triclinic CuS2C2O6F6 (space group P-1), uniaxial strain ∥ [010]: -1.5% by HSE06+D3(BJ) → max. atomic spin moment ms 0.815 μ_B
rhombohedral OsTlBr6 (space group R-3m) by LDA → max. atomic spin moment ms 1.385 μ_B
Ruddlesden–Popper Sr3V2O7, under 4.5 GPa by HSE06 → max. atomic spin moment ms 1.053 μ_B
cubic RbKMnF6 (space group F-43m), collinear uudd ordering by Hartree-Fock → max. atomic spin moment ms 3.189 μ_B
2H-vanadium(IV) telluride by HSE06 → max. atomic spin moment ms 1.493 μ_B
tetragonal lead ferrotantalate (space group P4/mmm), (110)-plane biaxial strain: -3.6%, cell clamped out of plane by LDA+U (remark: not the ground state) → max. atomic spin moment ms 4.183 μ_B [measured: unstrained Pb2FeTaO6 (alloy, R3m): ordered moment 3.08 μB (for Fe, 10 K, neutron powder diffraction)]
tetragonal potassium ferrate(V) (space group I4/mmm) by PBEsol → max. atomic spin moment ms 2.893 μ_B
1:2 ordered perovskite barium nickel niobate, uniaxial strain ∥ [11-20]: -2.25% by HSE06 → max. atomic spin moment ms 1.741 μ_B [measured: unstrained Ba3NiNb2O9 (P-3m1): ordered moment 1.81 μB (for Ni, 2 K, neutron powder diffraction)]
BaCoSe2O8 (space group R-3), spins parallel by HSE06 → max. atomic spin moment ms 2.728 μ_B
tetragonal CrSn2O6 (space group P4_2/mnm) by r2SCAN → max. atomic spin moment ms 2.084 μ_B, median optical transition energy 4.840 eV
monoclinic C14H24N2NiO15P4 (space group C2/c), under 2 GPa by DD-r2SCANH → max. atomic spin moment ms 1.798 μ_B
rhombohedral PbOsF6 (space group R-3) by HISS → max. atomic spin moment ms 1.271 μ_B
rhombohedral CdFeC2O6 (space group R-3), ferromagnetic configuration by r2SCAN → max. atomic spin moment ms 3.592 μ_B
cubic CuMn2Se4 (space group Fd-3m), ferromagnetic alignment by OFR2 → max. atomic spin moment ms 2.964 μ_B
C4H12Br4FeP (space group F-43m), -1% biaxial strain in the (001) plane by r2SCAN+D3(BJ) → max. atomic spin moment ms 3.858 μ_B, strain energy per atom 0.170 meV atom⁻¹, ⟨σ∥⟩ (tension positive) -0.184 GPa
orthorhombic Ag2CuF4 (space group Cmce), +0.5% equibiaxial strain in (001) by PBEsol+U+D3(BJ) → max. atomic spin moment ms 0.725 μ_B